| crystal | symmetry | case | functional | remark | result | experimental value |
|---|---|---|---|---|---|---|
| In$_2$Al$_2$S$_5$O | C2, No. 5 | - | DFT-PBEsol | - | lattice constant a 10.73 Å; lattice constant b 6.114 Å; lattice constant c 6.413 Å; β of the conventional cell 122.5 ° | - |
| LiAgCl$_2$(11$\bar{2}$0) slab | R$\bar{3}$m, No. 166 | 3.7 Å slab | DFT-PBEsol | - | ionization energy 7.14 eV | - |
| Si$_4$GeC$_3$ | P$\bar{4}$3m, No. 215 | Sn replacing Si, 1 in every 16 substituted | DFT-PBE | - | lattice constant a 4.726 Å; mean distance from the doped site to its 4 nearest neighbours 2.275 Å; change in volume per atom 2.587 % | - |
| 2H-tungsten ditelluride | P6$_3$/mmc, No. 194 | isolated sheet, layer count 2 | DFT-HSE06 | - | calculated smallest direct gap 1.428 eV | - |
| Ce$_2$NAs | R$\bar{3}$m, No. 166 | - | DFT-PBEsol | - | formation energy -1.33 eV/atom | - |
| WRuO$_4$(100) slab | Cmmm, No. 65 | 6.8 Å slab | DFT-PBE | - | density of states within about 0.2 eV of the Fermi level 0.759 states/eV per atom | - |
| Sn2GeSiO8 | P2/m | - | rVV10 | - | hole mass (harmonic mean over directions) 1.446 m_e | - |
| B1 lead sulfide | - | neutral S self-interstitial, supercell of 32 atoms, under sulfur-rich conditions | DFT-PBE | doubtful: it includes the strain energy of another functional's geometry | formation energy 2.44 eV | - |
| R-manganese dioxide(001) slab | - | 7.0 Å slab | DFT-PBEsol | not the ground state | calculated band gap 0.33 eV | bulk MnO2 (β): band gap 0.26 eV (thermal gap from intrinsic conduction, intrinsic conductivity vs temperature) |
| Au$_2$Cu$_3$(001) slab | C2/m, No. 12 | 5.6 Å slab | DFT-PBEsol | - | surface energy 1.41 J/m2 | Cu0.6Au0.4 (alloy): mean surface energy 0.93 J/m² (1123 K) |
| Be2Si2As3P | Pm | neutral As vacancy (site 2 of 3), 32-atom cell | DFT-PBE | - | density of states within about 0.4 eV of the Fermi level 0.122 states/eV per atom | - |
| Ga$_2$AlSb$_2$As | Cm, No. 8 | - | DFT-PBEsol | - | formation energy -0.17 eV/atom | - |
| Sb$_2$SeTe$_2$ | R3m, No. 160 | isolated sheet, layer count 3 | DFT (LDA) | - | cleavage energy 0.39 J/m2 | - |
| MoRuAl4 | Cmmm | - | DFT-PBE | - | bulk modulus 149 GPa | - |
| LaIrGe3 | I4mm | (100) surface, 4.5 Å film | DFT-r2SCAN | - | work function 4.32 eV | - |
| HfZrGe$_2$O$_8$ | I$\bar{4}$, No. 82 | neutral O self-interstitial, 24-atom simulation cell | DFT (LDA) | - | calculated widest gap near the Fermi level 3.812 eV; calculated gap between filled and empty levels 3.812 eV | - |
| D022 niobium trialuminide(100) slab | - | 5.7 Å slab | PET-OMAD-S (machine-learned potential) | - | surface energy 2.07 J/m2 | - |
| TaNb3N4 | Cm | P substituting for N (next to 6 Nb), 1 in 12 | DFT-r2SCAN | - | density of states within about 0.4 eV of the Fermi level 0.129 states/eV per atom | - |
| TiCu(11$\bar{2}$0) slab | P$\bar{6}$m2, No. 187 | 4.1 Å slab | EAM (force field) | - | surface energy 1.70 J/m2 | - |
| HfZrTi$_2$O$_8$ | P2, No. 3 | - | SevenNet-0 (machine-learned potential) | - | formation energy -3.26 eV/atom | - |
| Sc$_2$AlGaO$_6$ | R3, No. 146 | - | WC | doubtful: it includes the strain energy of another functional's geometry | formation energy -3.20 eV/atom | - |
| cubic BaZrO3 | Pm-3m | - | DFT-HSE06 | - | calculated widest gap near the Fermi level 4.750 eV; calculated gap between filled and empty levels 4.750 eV | band gap 4.8 eV (cubic perovskite, powder, UV-visible spectroscopy) |
| AuGa | Pnma | (010) surface, 3.7 Å film | PET-OMat-S (machine-learned potential) | - | surface energy 0.66 J/m2 | - |
| ilmenite zinc metastannate | - | - | DFT-PBE | - | calculated band gap 1.33 eV | band gap 3.7 eV (powder, optical absorption) |